Computed values

[DFT (PBEsol)] CuAu-ordered Al0.5Ga0.5N: calculated band gap = 2.7 eV
[HSE06 hybrid DFT] SrLaAlO4 (space group I4mm): calculated band gap = 4.6 eV
[LDA (VWN)] AlBN2 (space group P-4m2): calculated band gap = 3.0 eV
[HSE06@PBE] ZrGeO4 (space group R-3m), strained +3.6% in shear between [1-100] and [0001]: calculated band gap = 6.2 eV
[HSEsol] Janus SnSSe (space group P3m1): calculated band gap = 1.4 eV; vs experiment: SnSSe (alloy, P-3m1): band gap 1.59 eV (nanostructure, diffuse reflectance)
[PBE0] WS3 (space group Pm-3m): calculated band gap = 0.0 eV
[DFT (PBE)] ordered NiSe0.5S0.5 (space group P-6m2), +3% axial strain along [1-100] at fixed cross-section: calculated band gap = 0.0 eV
[DFT (PBE)] CrMnV2O8 (space group C2/m), (001)-plane biaxial strain: +0.5% (remark: doubtful: so small a gap may close between the k-points): calculated band gap = 0.1 eV